When Ba2LaTaO6 (space group R-3) is calculated with HSE06@PBE, the calculated electronic band gap is 5.43 eV.

When zinc-blende ZnS is calculated with DFT (PBEsol), the unit-cell parameter a is 5.355 Å, the calculated density is 4.215 g/cc, the mean nearest-neighbour distance is 2.319 Å, the shortest center-to-vertex distance in the S coordination polyhedron is 2.319 Å and the longest S–neighbour distance in the first coordination sphere is 2.319 Å. Measurements on it find a = 5.4 Å (sphalerite) and a density of 4.1 g/cm³ (β (cubic), theoretical density).

We ran PET-MAD-S 1.6 (machine-learned potential) on antifluorite Rb2S (space group Fm-3m) (+2.25% uniaxial strain along [001], other dimensions held) and found that its E_strain is 1.858 meV per atom and its σ (uniaxial, tension positive) is 0.679 GPa.

We ran r2SCAN meta-GGA on VZrSi2 (space group No. 123) and found that its mean atomic volume is 17.2 Å^3/atom.

We ran rev-vdW-DF2 on LiGa2Sn (space group Fm-3m) (on the lattice of LiAg2Sn) (remark: doubtful) and found that its DOS within ~0.2 eV of EF is 0.494 states/eV per atom and its mean magnitude of the group velocity on the Fermi surface is 8.991 10⁵ m/s.

When ordered YAs0.25P0.75 (space group No. 221) is calculated with PET-OMAD-S (machine-learned potential), the mean atomic volume is 22.5 Å^3/atom.

When zinc-blende boron arsenide (P = 6 GPa) is calculated with DFT (PBEsol), the unit-cell parameter a is 4.718 Å, the calculated density is 5.421 g/cc, the mean nearest-neighbour distance is 2.043 Å, the shortest center-to-vertex distance in the As coordination polyhedron is 2.043 Å, the longest As–neighbour distance in the first coordination sphere is 2.043 Å and the volume change is -3.849 %. In experiments on BAs (F-43m) at ambient pressure, a = 4.777 Å and the density is 5.22 g/cm³.

We ran HSE06@PBE on Li8TeO3 (space group Pm-3m) and found that its calculated electronic band gap is 2.84 eV.

We ran DFT (PBEsol) on TiNiSi (space group F-43m) (remark: without LO-TO splitting) and found that its highest-frequency Γ mode without LO–TO splitting is 343 cm-1.

We ran PET-OMat-S (machine-learned potential) on O3-ScNaO2 (space group No. 166) (P = 2 GPa) and found that its mean atomic volume is 11.8 Å^3/atom. Measurements on ScNaO2 (R-3m) at ambient pressure find a volume of 11.77 Å³/atom (diffraction).

We ran PET-OMat-S+D3(BJ) (machine-learned potential) on B1 barium sulfide (biaxial ε∥ = +2.4%, (001) plane) (remark: without LO-TO splitting) and found that its highest-frequency Γ mode without LO–TO splitting is 161 cm-1. When unstrained BaS (Fm-3m) is measured, the highest zone-centre phonon is 150 cm⁻¹ (infrared reflection TO mode).

When rhombohedral aluminum carbide (space group No. 166) (P = 15 GPa) is calculated with r2SCAN meta-GGA, the directional harmonic mean hole mass ⟨1/mh*⟩⁻¹ is 0.806 m_e.